Q: What does r²SCAN with HSE06 band edges give for Se vacancy in MgZnSeS in P3m1 (remark: further charges may be stable)?
A: The ZPL (e⁻ capture at q = +2) is 1.44 eV, the Franck–Condon relaxation energy on electron trapping by the +2 charge state is 1.26 eV, the mean energy of the phonons coupled to electron capture by a center of charge +2 is 16 meV, the lower limit of the Huang-Rhys parameter for electron capture at q = +2 is 77.7 and the classical electron capture barrier for charge state +2 is 0.01 eV.

Task: estimate the DFT-r2SCAN result for Ni hopping between interstitial positions in InP (indium monophosphide) (charge state 0).
Answer: 3D migration barrier 0.75 eV

Task: estimate the r²SCAN+rVV10 result for a neutral vacancy on the Zr sublattice in ZrMo2O8 (zirconium(IV) molybdate) in P-3m1 (Zr-rich chemical potentials).
Answer: formation energy before relaxation 20.14 eV and change in net magnetic moment 2 Bohr magnetons

Q: What does r²SCAN with HSE06 band edges give for an Ag substitutional on Hg in Hg2P2O7·2H2O in P-1 (Wyckoff 2i, at 0.19 0.23 0.02 in direct coordinates)?
A: The number of unpaired electrons in the +1 charge state is 0.00, the number of unpaired electrons in the 0 charge state is 1 and the number of unpaired electrons in the -1 charge state is 0.00.

Q: What does DFT-HSE06 give for a Sr substitutional on Ag in orthorhombic silver aluminium oxide?
A: The E(0/+1) - E_VBM is 2.32 eV and the donor ionization energy (0/+1) is 0.07 eV.

Task: estimate the r²SCAN+rVV10 result for the random-alloy phase of MoS0.233Te1.767 in P63/mmc.
Answer: alloy formation energy relative to the end members 12.3 meV/atom, interaction parameter Ω 0.179 eV per shared site, density 7.29 g cm⁻³ and volume in excess of the Vegard's law prediction 1.2 %

Task: estimate the DFT-r2SCAN result for a (131) slab of SrCa5O6 in C2/m (outermost layer SrCa5O6, subsurface SrCa5O6, from the bulk band edges).
Answer: CBM depth below vacuum 0.15 eV

Task: estimate the DFT-r2SCAN result for a (02-21) slab of Ag3AuS2 in R32 (outermost layer S, subsurface Ag).
Answer: specific surface energy 0.26 J/m2

Task: estimate the DFT-r2SCAN result for the (-111) surface of HfTiO4 in P-1 (ending in O over O and O, from the bulk band edges).
Answer: CBM depth below vacuum 4.15 eV

Q: What does DFT-r2SCAN give for a (10-11) slab of kappa-phase Hf9Mo4Si (outermost layer Hf, subsurface 2 Mo)?
A: The E_vac − EF is 3.84 eV.

Task: estimate the DFT-r2SCAN result for the (21-34) surface of NaSnS2 in R-3m (ending in NaSnS2 over NaSnS2).
Answer: out-of-plane displacement of outer sulfur atoms (positive away from the slab centre) -0.17 Å, out-of-plane displacement of outer sodium atoms (positive away from the slab centre) -0.10 Å and out-of-plane displacement of outer tin atoms (positive away from the slab centre) -0.06 Å

Task: estimate the DFT-r2SCAN result for Si on Hf's site next to a vacancy of Hf in HfO2 in Pca21 (remark: the host may rearrange around Si_Hf–v_Hf(0); the host may rearrange around Si_Hf–v_Hf(-2)).
Answer: E(−2/0) - E_VBM 0.94 eV

Q: What does DFT-r2SCAN give for a dilute Si impurity in Nb4Ni2N in Fd-3m (remark: it replaces Ni; with a chemical potential of -0.68 eV for the replaced atom)?
A: The enthalpy of solution from the pure element is -1.81 eV.

Task: estimate the r²SCAN+U result for a (102) slab of Ba2CoF6 in I4/mmm (outermost layer half a layer of F, subsurface Ba).
Answer: specific surface energy 0.56 J/m2

Task: estimate the DFT-r2SCAN result for a (101) slab of ThCr2Si2-type BaNi2As2 (outermost layer As, subsurface Ni).
Answer: mean of the two principal surface stresses (tension positive) 1.2 N/m

Q: What does DFT-HSE06 give for a (012) slab of Sb8Se9S3 in P-1 (outermost layer SeS, subsurface 4 Sb, from the bulk band edges)?
A: The CBM depth below vacuum is 4.10 eV.

Task: estimate the r²SCAN+rVV10 with HSE06 band edges result for a vacancy on the Bi sublattice in La3Au3Bi4 in I-43d (under the most favorable growth conditions for the defect).
Answer: formation energy (charge +1, Fermi level at VBM) 1.49 eV, formation energy (charge 0, Fermi level at VBM) 1.97 eV, formation energy (charge -1, Fermi level at VBM) 2.54 eV, formation energy (charge -2, Fermi level at VBM) 3.35 eV and formation energy (charge -3, Fermi level at VBM) 4.25 eV

Q: What does r²SCAN+rVV10 give for 1T-TiS2 in P-3m1?
A: The mean atomic volume is 19.3 Å3/atom.
Experiment gives it a volume of 19.14 Å³/atom (diffraction).

Q: What does DFT-r2SCAN give for a (101) slab of BaFe2P2 in I4/mmm (outermost layer P, subsurface Fe)?
A: The specific surface energy is 1.08 J/m2.

Task: estimate the DFT-r2SCAN result for a S substitutional on O neighboring the Ga self-interstitial in β-gallium sesquioxide in C2/m (remark: S_O–Ga_i(+5) may not be converged; S_O–Ga_i(+3) may not be converged).
Answer: E(+3/+5) - E_VBM -0.01 eV

Task: estimate the DFT-HSE06 result for a Ti substitutional on Zr neighboring the O self-interstitial in monoclinic zirconium(IV) oxide in P21/c.
Answer: E(+1/+2) - E_VBM 1.02 eV, E_CBM - E(+1/+2) 4.19 eV, E(0/+1) - E_VBM 1.28 eV, donor ionization energy (0/+1) 3.93 eV, E(−2/0) - E_VBM 2.36 eV and E_CBM - E(−2/0) 2.85 eV

Task: estimate the DFT-r2SCAN result for a small hole polaron in ullmannite-type BiIrSe (remark: no self-trapped carrier was found).
Answer: stabilisation energy of the self-trapped state 0.00 eV

Task: estimate the DFT-HSE06 result for the random-alloy phase of BP0.754As0.246 in F-43m.
Answer: theoretical bandgap energy 1.91 eV

Q: What does DFT-r2SCAN give for a (121) slab of Yb3Cu4Ge4 in Immm (outermost layer Cu, subsurface Ge)?
A: The μ_loc (topmost Yb atoms) is 0.19 Bohr magnetons.